formula; space group; method; result; experimental value
C₉H₉N₅O; P1̄; r2SCAN+rVV10; mean atomic volume 9 Å³/atom; volume 9.43 Å³/atom (100 K, diffraction)
intermetallic LaY₂Ag; P4mm; r²SCAN; "average Bader charge of La 0.51 e; average Bader charge of Y 0.60 e; average Bader charge of Ag -1.56 e"; -